GGA-PBEsol run on Nb1 O8 Sb1 Sr4 in C2/m, #12 (remark: doubtful) finished: density of states within about 0.4 eV of the Fermi level = 0.141 states/eV per atom
r²SCAN run on NbN in Fm-3m finished: volume = 11.0 Å³/atom; vs measured: volume = 10.57 Å³/atom (diffraction)
DFT-LDA run on HfSnO4 in I41/a, at 12 GPa finished: computed band gap = 3.37 eV
GGA-PBE run on As4 Li1 Na1 Sn4 in P2/m, #10, -0.8% (001) biaxial strain finished: volume = 25.4 Å³/atom
SevenNet-l3i5 (machine-learned potential) run on yttrium platinum antimonide (YPtSb) in F-43m, #216 finished: longitudinal speed of sound in a polycrystal = 4.019 km/s, transverse speed of sound in a polycrystal = 2.012 km/s, elastic Debye temperature = 232.2 K; vs measured: longitudinal speed of sound = 4.409 km/s (polycrystal, 92.4% dense, ultrasonic pulse echo), transverse speed of sound = 2.512 km/s (polycrystal, 92.4% dense, ultrasonic pulse echo), Debye temperature = 283 K (polycrystal, 92.4% dense, from elastic constants, from ultrasonic pulse-echo speeds of sound)
GGA-PBE run on Cl6 Mn1 Ti1, freestanding sheet finished: ionization energy = 6.26 eV
GGA-PBEsol run on Ge2 Hf1 O6 Sn1 in I4mm, #107, pressurized to 6 GPa finished: hole mass (harmonic mean over directions) = 0.928 m_e
GGA-PBEsol run on Cu2 Ga1 In1 Se4 in I-4, #82 finished: volume = 22.8 Å³/atom
GGA-PBEsol run on Li2 N1 O2 P1 in Cmc2₁, #36, +2% (010) biaxial strain finished: static dielectric constant = 6.8
r²SCAN run on MoNbN2 in P3m1, at 10 GPa finished: lattice constant a = 3.494 Å, lattice constant c = 13.21 Å, density = 7.738 g/cm³, mean distance to the nearest neighbour = 2.043 Å, mean distance from the Mo site to its 5 nearest neighbours = 2.104 Å
PBE+D2 run on As3 In4 P1 in P-43m, #215 finished: volume = 27.0 Å³/atom
SevenNet-l3i5 (machine-learned potential) run on N2 V1 Zr1 in P4/mmm, #123 finished: formation energy = -1.24 eV/atom
GGA-PBE run on Cs in Fm-3m finished: bulk modulus = 6 GPa; vs measured: Cs (Im-3m): bulk modulus = 2 GPa (300 K)
GGA-PBEsol run on In1 Sn1 in P6₃/mmc, #194 finished: bulk modulus = 46 GPa
DFT-LDA run on SiO2 in P3121 finished: computed band gap = 5.76 eV; vs measured: band gap = 9.0 eV (quartz, approximate)
DFT-LDA run on Bi1 Cu1 Te2 in P3m1, #156 finished: volume = 31.4 Å³/atom
r²SCAN run on C5 Ge2 Si4 Sn3 in Cm, #8 finished: lattice constant a = 13.30 Å, lattice constant b = 3.178 Å, lattice constant c = 10.05 Å, density = 5.271 g/cm³, mean distance to the nearest neighbour = 2.039 Å, β of the conventional cell = 92.05 °
GFN1-xTB (tight binding) run on S1 Se1 Ti1, freestanding sheet, +2.4% in-plane biaxial strain finished: energy relative to the unstrained cell = 5.465 meV/atom, mean in-plane stress, positive in tension = 1.091 N/m
MEAM (force field) run on Co1 Mn1 Ni6 in Pmm2, #25 finished: bulk modulus = 187 GPa
PBE+D3(BJ) run on vanadium diselenide (VSe₂) in P-3m1, #164, +2.25% (0001) biaxial strain finished: density of states within about 0.4 eV of the Fermi level = 0.659 states/eV per atom, largest spin moment on one atom = 0.622 μB, energy relative to the unstrained cell = 6.925 meV/atom, mean in-plane stress, positive in tension = 2.602 GPa
GGA-PBEsol run on Cd2 Se1 Te1 in R3m, #160 finished: volume = 31.2 Å³/atom
GGA-PBEsol run on In2GaYN4 in Pm, +2% uniaxial strain along [001], other dimensions held finished: computed smallest direct gap = 0.628 eV
GW (G₀W₀@PBE) run on cubic barium titanate, +2.4% biaxial strain in (001), no Poisson relaxation finished: computed band gap = 2.77 eV; vs measured: unstrained BaTiO3 (Pm-3m): band gap = 3.41 eV (thermal gap from high-temperature equilibrium conductivity (above 600 C), conductivity minimum vs PO2)
GGA-PBE run on L10 NiFe in P4/mmm, started as P4/mmm finished: density of states within about 0.2 eV of the Fermi level = 0.617 states/eV per atom, mean Fermi velocity = 4.727 10⁵ m/s, spin polarisation near the Fermi level = -28.27 %, largest spin moment on one atom = 2.561 μB; vs measured: Fe0.5Ni0.5 (alloy, Fm-3m): ordered moment = 2.54 μB (single crystal, for Fe, 300 K, disordered, neutron scattering)
PBE+D3(BJ) run on BiLiOS in P4/nmm finished: mean electron effective mass = 0.28 m_e
PET-OMat-S (machine-learned potential) run on Ir3 Ni1 Si4 in R3, #146 finished: lowest optical phonon at the zone centre (negative if imaginary) = 92.06 cm⁻¹
GGA-PBEsol run on Al1 Ga1 In2 O6 in R3, #146 finished: mean electron effective mass = 0.22 m_e
GW (G₀W₀@PBEsol) run on aluminum niobate (AlNbO₄) in P-4m2, #115 finished: computed smallest direct gap = 3.575 eV
DFT-LDA run on C1 N3 Ti4 in Pmmm, #47 finished: lattice constant a = 2.972 Å, lattice constant b = 4.186 Å, lattice constant c = 5.947 Å, density = 5.510 g/cm³, mean distance to the nearest neighbour = 2.093 Å, shortest distance from C to its first shell of neighbours = 2.093 Å
PBE+D3(BJ) run on tungsten disulfide (WS₂) in P6₃/mmc, #194 finished: mean electron effective mass = 0.50 m_e
GGA-PBE run on Ge1 Ni4 Si3 in Pm, #6, [100] axis strained by +3%, remaining dimensions unchanged finished: energy relative to the unstrained cell = 8.638 meV/atom, uniaxial stress, positive in tension = 7.218 GPa
GGA-PBE run on Ge1 O4 Si1 in C2, #5, -1.2% (001) biaxial strain (remark: doubtful) finished: hole mass (harmonic mean over directions) = 3.616 m_e